Simulation summary

compound, space group, system, theory, result, observed
LaRu4P12, Im-3, -, LAK, lattice constant a 8.145 Å, a = 8.056 Å (filled skutterudite)
half-Heusler hafnium nickel tin, -, -, "r²SCAN, corrected for spin-orbit coupling", ΔEf -0.68 eV per atom, -
Th7Rh3, "P6_3mc, no. 186", -, BLYP, magnetic moment 0.00 μ_B/atom, -
CaIrO3, Cmcm, -, r²SCAN+rVV10, rigidity modulus μ of the isotropic aggregate 84.7 GPa; isotropic modulus of elasticity E 221 GPa; isotropic transverse contraction ratio 0.302; elastic tensor component C11 425 GPa; elastic tensor component C12 107 GPa; elastic tensor component C13 82.8 GPa, -
D022 VNi3, -, -, r²SCAN0, lattice constant a 3.493 Å; unit-cell edge length c 7.155 Å, "a = 3.543, c = 7.221 Å"
CsTbCdSe3, "Cmcm, no. 63", -, RPBE, ΔEf -1.34 eV per atom, -
Cs2Cd3Te4, "Ibam, no. 72", after r2SCAN+rVV10 structural relaxation, "r²SCAN+rVV10 with independent particles and HSE06's gap, where absorption reaches 1 per μm", calculated Eg^opt 2.61 eV, band gap = 2.45 eV (direct)
B2 ScRu, Pm-3m, on the r2SCAN structure, RPA, ΔEf -0.53 eV per atom, "formation enthalpy = -89 kJ/mol, or -0.4612 eV/atom (powder, direct synthesis calorimetry)"
B2 LuIr, -, -, optB86b-vdW, ΔEf -0.93 eV per atom, "formation enthalpy = -171 kJ/mol (298 K, high temperature calorimetry)"
Ag2GeS3, Cmc21, -, MS2, lattice constant a 11.594 Å; lattice constant b 7.089 Å; unit-cell edge length c 6.446 Å, "a = 11.788, b = 7.075, c = 6.343 Å (300 K, synchrotron powder XRD, on the paper's own axes)"
nickel orthotellurate, "R3, no. 146", -, r²SCANh, m_spin(Ni) 1.69 μ_B, "ordered moment = 2.03 μB (for Ni, neutron powder diffraction)"
NaCl-type lanthanum monotelluride, -, -, optB88-vdW, rigidity modulus μ of the isotropic aggregate 22.3 GPa; isotropic modulus of elasticity E 59.2 GPa; isotropic transverse contraction ratio 0.328; elastic tensor component C11 148 GPa; elastic tensor component C12 12.2 GPa; elastic tensor component C13 12.2 GPa, -
alpha-pentatantalum trisilicide, -, -, hybrid DFT (HSE06), ΔEf -0.73 eV per atom, formation enthalpy = -76 kcal/mol (298 K)
bixbyite gadolinium oxide, -, -, DFT (PBEsol), calculated smallest valence-to-conduction band separation at the same k-point 3.15 eV, "Gd2O3 (C2/m): optical gap = 5.1 eV (roughly, at an unstated temperature, by electron energy-loss spectroscopy, on a thinned polycrystal)"
hexagonal PtSn, -, -, r²SCANh, volume 20.1 Å^3/atom, volume = 19.78 Å³/atom (diffraction)
chromium(II) orthosilicate, "Fddd, no. 70", -, SCAN, ΔEf -2.36 eV per atom, -
Li2TiGeO5, "P4/nmm, no. 129", -, r²SCAN0, lattice constant a 6.568 Å; unit-cell edge length c 4.387 Å, "a = 6.611, c = 4.437 Å (X-ray powder diffraction)"
KTaO3, Pm-3m, -, DFT (PBE), elastic tensor component C33 415 GPa; elastic tensor component C44 98.4 GPa; elastic tensor component C66 98.4 GPa, C44 = 107.1 GPa
orthopyroxene-type manganese metagermanate, -, -, HSEsol, lattice constant a 5.434 Å; lattice constant b 19.149 Å; unit-cell edge length c 9.202 Å, "a = 5.477, b = 19.267, c = 9.248 Å (diffraction, on the paper's own axes)"
orthorhombic bixbyite manganese(III) oxide, -, -, MS2, ΔEf -1.91 eV per atom, "formation enthalpy = -958 kJ/mol, or -1.99 eV/atom (orthorhombic)"
boron carbide, "Cm, no. 8", -, hybrid DFT (HSE06), ΔEf -0.12 eV per atom, B4C (R-3m): formation enthalpy = -71.13 kJ/mol (298 K)
beta-pyrochlore KOs2O6, -, -, SCAN, ΔEf -1.30 eV per atom, -
Cs2Ba3(P2O7)2, "P2_12_12_1, no. 19", -, HSE06+D3, calculated smallest valence-to-conduction band separation at the same k-point 6.77 eV, -
CdI2-type vanadium(II) chloride, "P-3m1, no. 164", -, PBE+D3, m_spin(V) 2.25 μ_B, -
EuIrGe3, "I4mm, no. 107", -, r²SCAN+D4, rigidity modulus μ of the isotropic aggregate 49.2 GPa; isotropic modulus of elasticity E 128 GPa; isotropic transverse contraction ratio 0.298; elastic tensor component C11 181 GPa; elastic tensor component C12 53.5 GPa; elastic tensor component C13 75.4 GPa, -
hcp lutetium, -, -, vdW-DF-cx, elastic tensor component C33 103 GPa; elastic tensor component C44 34.0 GPa; elastic tensor component C66 34.9 GPa, "C33 = 80.86 GPa (hcp, single crystal, 300 K), C44 = 27.74 GPa (hcp, single crystal, 147.4 K), C66 = 28.5 GPa (hcp, single crystal, 147.4 K)"
corundum-type Ti2O3, R-3c, -, AM05, lattice constant a 5.040 Å; unit-cell edge length c 13.882 Å, a = 5.15 Å (rhombohedral)
SbTeI, C2/m, on the r2SCAN+rVV10 structure, G0W0@r²SCAN, calculated band-gap energy 1.39 eV, "SbTeI (phase not stated): optical gap = 1.25 eV (along c, E parallel to c)"
B19 TiPd, Pmma, -, r²SCAN-L, m_spin(Ti) 0.00 μ_B, -
CeRu2Si2, I4/mmm, -, AM05, magnetic moment 0.00 μ_B/atom, -
rock-salt CaSe, Fm-3m, -, optB86b-vdW, elastic tensor component C33 120 GPa; elastic tensor component C44 27.6 GPa; elastic tensor component C66 27.6 GPa, -
tetragonal zircon BiVO4, I41/amd, -, DFT (PBEsol), elastic tensor component C33 284 GPa; elastic tensor component C44 35.5 GPa; elastic tensor component C66 9.8 GPa, -